Simulation summary

Task: estimate the PBEsol+DMFT result for the (001) surface of TiNiP (Pnma) (3.4 Å film).
Answer: calculated band gap 0.00 eV

Q: What does LDA (VWN) give for SSeSi4Te2Zr4 (I4mm, no. 107)?
A: The calculated band gap is 0.00 eV.

Q: What does DFT (PBEsol) give for Ac4Cu4O4SSe3 (I4mm, no. 107)?
A: The calculated band gap is 1.45 eV.

Task: estimate the PBEsol+DMFT result for Sb3Se8V (R-3m, no. 166).
Answer: calculated band gap 0.00 eV

Task: estimate the HSEsol result for the (010) surface of Mg5VO6 (C2/m) (4.5 Å film).
Answer: calculated band gap 0.00 eV

Q: What does MS0 give for BaS3Sn (Pnma, no. 62)?
A: The calculated band gap is 1.40 eV.

Task: estimate the HSE06 hybrid DFT result for AlPRu2 (Cmcm, no. 63).
Answer: calculated band gap 0.00 eV

Task: estimate the HISS result for FeP4 (C222_1, no. 20).
Answer: calculated band gap 2.24 eV
In the lab, FeP4 (monoclinic, P21/c) shows a band gap of 0.32 eV (300 K, thermal gap, twice the resistivity activation energy, resistivity vs temperature).

Task: estimate the DFT-LDA result for IrRu4(10-11) surface (R-3m, no. 166) (6.9 Å slab).
Answer: calculated band gap 0.00 eV

Q: What does DFT-LDA give for PtPu(001) surface (Cmcm, no. 63) (8.5 Å slab)?
A: The calculated band gap is 0.00 eV.

Task: estimate the HSE12 result for K4Sb2Zn(11-20) surface (R-3m, no. 166) (8.9 Å slab).
Answer: calculated band gap 1.03 eV

Task: estimate the HSE06 hybrid DFT result for Au4GeMg5 (P4/mmm, no. 123).
Answer: calculated band gap 0.00 eV

Task: estimate the r2SCAN meta-GGA result for the (010) surface of NbCo (Pnma) (4.0 Å film).
Answer: calculated band gap 0.00 eV

Task: estimate the HSE06 hybrid DFT result for F2MnO(010) surface (P2_1/c, no. 14) (7.4 Å slab).
Answer: calculated band gap 1.45 eV

Q: What does HSE06 hybrid DFT give for CaO8SrU2 (P2/m, no. 10)?
A: The calculated band gap is 3.60 eV.

Task: estimate the HSE06 hybrid DFT result for BiNa3O4 (I4/mmm, no. 139).
Answer: calculated band gap 2.26 eV
In the lab, BiNa3O4 (monoclinic, P2/c) shows a band gap of 2.61 eV (powder).

Task: estimate the v2-sregTM result for AsAuBiPdSr (P4/nmm, no. 129).
Answer: calculated band gap 0.00 eV

Task: estimate the HSEsol result for the (10-10) surface of SrSn2Se3 (P-3m1) (3.7 Å film).
Answer: calculated band gap 1.03 eV

Q: What does HSEsol give for Hg6Mg2SSeTe6 (Pm, no. 6)?
A: The calculated band gap is 0.31 eV.

Q: What does r2SCAN meta-GGA give for SnV5(100) surface (Cmmm, no. 65) (6.5 Å slab)?
A: The calculated band gap is 0.00 eV.

Task: estimate the HISS result for As4GaIn4Sb(010) surface (Cm, no. 8) (4.3 Å slab).
Answer: calculated band gap 2.24 eV

Task: estimate the r2SCAN meta-GGA result for a (100) surface slab of Pt8Ti (~8 Å thick).
Answer: calculated band gap 0.00 eV

Task: estimate the DFT (PBEsol) result for InSc2Se(11-20) surface (R-3m, no. 166) (7.3 Å slab).
Answer: calculated band gap 0.00 eV

Q: What does HISS+SOC give for a (001) film of RhPt3In (about 8 Å thick ({110} on the underlying tetragonal axes), with Cd for the outermost In)?
A: The calculated band gap is 0.00 eV.